PBEsol gives SrGa<sub>2</sub>Al (Pnma) a formation enthalpy of -0.43 eV/atom.

r2SCAN gives an isolated sheet of VSnSe<sub>4</sub> (C2/m) (layer count 1) (remark: doubtful: it includes the strain energy of another functional's geometry) a formation enthalpy of -0.58 eV/atom.

r2SCAN gives B<sub>5</sub>As<sub>3</sub>Sb<sub>2</sub> (C2) a formation enthalpy of 0.10 eV/atom.

rMS-RPBEl predicts that monostrontium ruthenate (P6<sub>3</sub>/mmc) (remark: doubtful: it includes the strain energy of another functional's geometry) has a formation enthalpy of -1.63 eV/atom.

BLYP predicts that ScHf<sub>4</sub>N<sub>4</sub> (I4/m) (remark: doubtful: it includes the strain energy of another functional's geometry) has a formation enthalpy of -1.72 eV/atom.

r²SCAN+D3(BJ) predicts that BiPTe<sub>3</sub> (C2/m) has a formation enthalpy of 0.00 eV/atom.

r2SCAN gives Cr3C (Pnma) a formation enthalpy of 0.09 eV/atom.

PET-OMAD-S (machine-learned potential) gives Pd<sub>8</sub>GaTe<sub>2</sub> (P-1) a formation enthalpy of -0.35 eV/atom.

WC gives Si<sub>3</sub>Ge<sub>2</sub>Sn (I-4m2) (remark: doubtful: it includes the strain energy of another functional's geometry) a formation enthalpy of 0.07 eV/atom.

LDA gives TiCo<sub>2</sub>Sn (P4/mmm) (remark: doubtful: it includes the strain energy of another functional's geometry) a formation enthalpy of -0.27 eV/atom. As measured, TiCo2Sn (Fm-3m) has a formation enthalpy of -154 kJ/mol, or -0.398 eV/atom (powder, 298 K, high-temperature direct synthesis calorimetry).

PBEsol+D3(BJ) gives LiBeN (P2<sub>1</sub>/c) (remark: doubtful: it includes the strain energy of another functional's geometry) a formation enthalpy of -0.94 eV/atom.

optPBE-vdW gives Hf<sub>2</sub>Ni<sub>2</sub>Zn<sub>3</sub> (C2/m) (remark: doubtful: it includes the strain energy of another functional's geometry) a formation enthalpy of -0.36 eV/atom.

HSE06 predicts that Pb<sub>3</sub>CdS<sub>2</sub>Te<sub>2</sub> (Pm) has a formation enthalpy of -0.48 eV/atom.

r2SCAN gives ZrTaAu<sub>8</sub> (Cmmm) a formation enthalpy of -0.16 eV/atom.

HSE06 predicts that Y<sub>5</sub>PdIn<sub>4</sub> (P4/mmm) (remark: doubtful: it includes the strain energy of another functional's geometry) has a formation enthalpy of -0.69 eV/atom.

MACE-MPA-0+D3(BJ) (machine-learned potential) predicts that Sr3Sn2O7 (Cmcm) has a formation enthalpy of -2.60 eV/atom.

rev-vdW-DF2 gives Sb<sub>2</sub>H<sub>8</sub>IBr (P4mm) a formation enthalpy of 0.11 eV/atom.

PBEsol gives Zr<sub>2</sub>Sn<sub>2</sub>FeNi (P42<sub>1</sub>2) a formation enthalpy of -0.45 eV/atom.

MACE-MPA-0 (machine-learned potential) predicts that Fe<sub>5</sub>B<sub>2</sub>Ge (I4/mcm) has a formation enthalpy of -0.25 eV/atom.

LDA predicts that Mg2CdS2Se (Cmc21) (remark: doubtful: it includes the strain energy of another functional's geometry) has a formation enthalpy of -1.11 eV/atom.

mBEEF gives InGa<sub>2</sub>B<sub>2</sub>P<sub>5</sub> (R3m) (remark: doubtful: it includes the strain energy of another functional's geometry) a formation enthalpy of -0.09 eV/atom.

rSCAN gives Ga<sub>5</sub>AlP<sub>5</sub>Sb (Pmm2) (remark: doubtful: it includes the strain energy of another functional's geometry) a formation enthalpy of -0.46 eV/atom.

PET-OMat-S (machine-learned potential) predicts that SrSnZnSb<sub>2</sub> (Cmc2<sub>1</sub>) has a formation enthalpy of -0.40 eV/atom.

LDA gives Ba<sub>6</sub>IrPtAu<sub>2</sub> (R3) (remark: doubtful: it includes the strain energy of another functional's geometry) a formation enthalpy of -0.43 eV/atom.

LDA gives Sr<sub>4</sub>MgIn<sub>3</sub> (R-3m) (remark: doubtful: it includes the strain energy of another functional's geometry) a formation enthalpy of -0.45 eV/atom.

PET-MAD-S 1.6 (machine-learned potential) gives Pt<sub>5</sub>Se<sub>3</sub>S (P1) a formation enthalpy of -0.38 eV/atom.

MS-PBEl gives InGaS3 (P61) (remark: doubtful: it includes the strain energy of another functional's geometry) a formation enthalpy of -0.60 eV/atom.

r2SCAN gives HfTiC2 (R3m) a formation enthalpy of -1.05 eV/atom.

PET-OMat-S (machine-learned potential) gives Hg<sub>3</sub>STe<sub>2</sub> (I-4m2) a formation enthalpy of -0.13 eV/atom.

PBEsol gives In<sub>3</sub>Au<sub>2</sub>Sb<sub>2</sub>P<sub>3</sub> (Cm) a formation enthalpy of 0.03 eV/atom.

LDA gives BaMgY<sub>2</sub>O<sub>5</sub> (Immm) (remark: doubtful: it includes the strain energy of another functional's geometry) a formation enthalpy of -3.51 eV/atom.

MS1 predicts that CoPt (P4/nmm) (remark: doubtful: it includes the strain energy of another functional's geometry) has a formation enthalpy of -0.11 eV/atom. As measured, CoPt (P4/mmm) has a formation enthalpy of -26.8 kJ/mol, or -0.139 eV/atom (ordered).